Zr2CTl MAX phase was studied in r2SCAN, where its density of states within about 0.2 eV of the Fermi level equals 0.280 states/eV per atom, its shear modulus (Hill average) equals 81.79 GPa, its Young's modulus (Hill average) equals 201.5 GPa, its elastic constant C11 equals 261.9 GPa, its elastic constant C12 equals 69.75 GPa and its elastic constant C13 equals 60.73 GPa.
cubic Hg3Bi [Fm-3m] was studied in LDA (remark: doubtful), where its density of states within about 0.2 eV of the Fermi level equals 0.450 states/eV per atom.
Within rev-vdW-DF2, monoclinic CoPt2NiSi4 [Pm] (-2% biaxial strain parallel to (010)) (remark: doubtful: the average over energy may be far from the value at the Fermi level itself, and can even change the other way) is found to have a density of states within about 0.2 eV of the Fermi level of 0.297 states/eV per atom.
tetragonal Bi2O2Te (bismuth oxytelluride) [I4/mmm] was studied in LDA, where its density of states within about 0.2 eV of the Fermi level equals 0.046 states/eV per atom.
orthorhombic Si2CGe [Pmn21] was studied in PBE+D3, where its density of states within about 0.2 eV of the Fermi level equals 0.128 states/eV per atom.
Within LDA, SnTe [Cmcm] (-1% uniaxial strain along [100]) (remark: doubtful) is found to have a density of states within about 0.2 eV of the Fermi level of 0.032 states/eV per atom.
orthorhombic LuYIn4Ga2 [Pmm2] (+2% biaxial strain parallel to (001)) was studied in PBE, where its density of states within about 0.2 eV of the Fermi level equals 0.414 states/eV per atom.
Within LAK, cubic Ba2OsAlO6 [Fm-3m] (remark: not the ground state; doubtful: a missing or small moment may come from starting with too little spin, or none) is found to have a density of states within about 0.2 eV of the Fermi level of 0.777 states/eV per atom and a largest spin moment on one atom of 0.001 μB.
orthorhombic HfGe2 (hafnium digermanide) [Cmcm] (+1% biaxial strain parallel to (001)) was studied in LAK, where its density of states within about 0.2 eV of the Fermi level equals 0.275 states/eV per atom.
Within vdW-DF-C09, hexagonal NbWS4 [P-6m2] (-1.6% biaxial strain parallel to (0001)) is found to have a density of states within about 0.2 eV of the Fermi level of 0.418 states/eV per atom, an energy relative to the unstrained cell of 8.230 meV/atom and a mean in-plane stress, positive in tension of -4.772 GPa.
Within r2SCAN+rVV10, TaP [P63/mmc] (at 7.5 GPa) is found to have a density of states within about 0.2 eV of the Fermi level of 0.325 states/eV per atom and a mean Fermi velocity of 4.074 10⁵ m/s.
Within PBE, cubic Li2AuGe [F-43m] is found to have a density of states within about 0.2 eV of the Fermi level of 0.264 states/eV per atom, a mean Fermi velocity of 9.576 10⁵ m/s, a Drude plasma energy (mean over directions) of 6.564 eV and a resistivity times mean free path, ρλ (mean over directions) of 11.33 10⁻¹⁶ Ω m².
trigonal AuGaAlP3 [P3m1] was studied in r2SCAN+D3(BJ), where its density of states within about 0.2 eV of the Fermi level equals 0.303 states/eV per atom.
Within PBEsol, tetragonal Fe3PtNi4 [P4/mmm] (+1% strain along the [001] axis, no transverse cell relaxation) is found to have a density of states within about 0.2 eV of the Fermi level of 0.752 states/eV per atom, a spin polarisation near the Fermi level of -54.83 %, a largest spin moment on one atom of 2.806 μB, an energy relative to the unstrained cell of 0.964 meV/atom and a uniaxial stress, positive in tension of 2.941 GPa.
Pt2Ni2GeSi [P-6m2] was studied in LAK, where its density of states within about 0.2 eV of the Fermi level equals 0.554 states/eV per atom.
Within WC, hexagonal LaCu2 [P6/mmm] is found to have a density of states within about 0.2 eV of the Fermi level of 0.621 states/eV per atom and a mean Fermi velocity of 5.355 10⁵ m/s.
Within PBE, cubic Mn3Ga [Fm-3m] (keeping the Mn3Si lattice) is found to have a density of states within about 0.2 eV of the Fermi level of 1.271 states/eV per atom, a mean Fermi velocity of 1.575 10⁵ m/s, a spin polarisation near the Fermi level of 30.36 % and a largest spin moment on one atom of 1.100 μB. As measured, unstrained Mn3Ga (I4/mmm) has an ordered moment of 3 μB (powder, for Mn, neutron diffraction).
hcp copper was studied in LDA, where its density of states within about 0.2 eV of the Fermi level equals 0.302 states/eV per atom and its mean Fermi velocity equals 10.13 10⁵ m/s.
Within PBE, orthorhombic Zr3Ta3Ga4 [Amm2] (+1.6% biaxial strain parallel to (001)) is found to have a density of states within about 0.2 eV of the Fermi level of 0.769 states/eV per atom, an energy relative to the unstrained cell of 7.622 meV/atom and a mean in-plane stress, positive in tension of 4.122 GPa.
FeNiB2 [Amm2] was studied in PBEsol, where its density of states within about 0.2 eV of the Fermi level equals 0.456 states/eV per atom, its mean Fermi velocity equals 2.971 10⁵ m/s, its spin polarisation near the Fermi level equals 5.64 % and its largest spin moment on one atom equals 0.880 μB.
FeIrMn2 [Fm-3m] was studied in MS2, where its density of states within about 0.2 eV of the Fermi level equals 0.597 states/eV per atom, its mean Fermi velocity equals 3.889 10⁵ m/s, its spin polarisation near the Fermi level equals 83.66 % and its largest spin moment on one atom equals 3.243 μB.
Within PBEsol, a 2D slab of NbMoTe4 is found to have a density of states within about 0.2 eV of the Fermi level of 0.732 states/eV per atom and a mean in-plane Young's modulus of the sheet of 43.84 N/m.
Within rev-vdW-DF2, monoclinic AlNbBi2Cl2 [P2/m] is found to have a density of states within about 0.2 eV of the Fermi level of 0.687 states/eV per atom.
Within PBEsol, L12 yttrium trialuminide [Pm-3m] is found to have a density of states within about 0.2 eV of the Fermi level of 0.317 states/eV per atom, a shear modulus (Hill average) of 65.51 GPa, a Young's modulus (Hill average) of 155.0 GPa, an elastic constant C11 of 165.1 GPa, an elastic constant C12 of 39.74 GPa and an elastic constant C44 of 67.49 GPa.
tetragonal Na2Ni2CS [P4mm] (+2% biaxial strain parallel to (001)) was studied in r2SCAN, where its density of states within about 0.2 eV of the Fermi level equals 0.396 states/eV per atom.
Within rev-vdW-DF2, WTiS3Se [P3m1] is found to have a density of states within about 0.2 eV of the Fermi level of 0.282 states/eV per atom.
AgCuAl2 [Pmm2] (+4.5% uniaxial strain along [001]) was studied in PW91, where its density of states within about 0.2 eV of the Fermi level equals 0.263 states/eV per atom and its mean Fermi velocity equals 8.465 10⁵ m/s.
Within r2SCAN, TiMo [R-3m] is found to have a density of states within about 0.2 eV of the Fermi level of 1.153 states/eV per atom, a mean Fermi velocity of 4.274 10⁵ m/s and an energy relative to the Pmm2 structure of 278.9 meV/atom.
Within PBEsol, orthorhombic ordered Ta0.5Nb0.5As0.5P0.5 [Imm2] (-2.4% biaxial strain parallel to (100)) (remark: doubtful: the k-mesh, or the interpolation on it, may be too coarse) is found to have a density of states within about 0.2 eV of the Fermi level of 0.138 states/eV per atom.
LiAu3 [I4/mmm] was studied in PBE, where its density of states within about 0.2 eV of the Fermi level equals 0.241 states/eV per atom and its mean Fermi velocity equals 10.66 10⁵ m/s.
Within PBE, trigonal ordered Sn0.25Si0.75 [P-3m1] (keeping the GeSi3 lattice) is found to have a density of states within about 0.2 eV of the Fermi level of 0.108 states/eV per atom.
orthorhombic Hf2NiCu [Amm2] was studied in WC, where its density of states within about 0.2 eV of the Fermi level equals 0.962 states/eV per atom and its mean Fermi velocity equals 2.180 10⁵ m/s.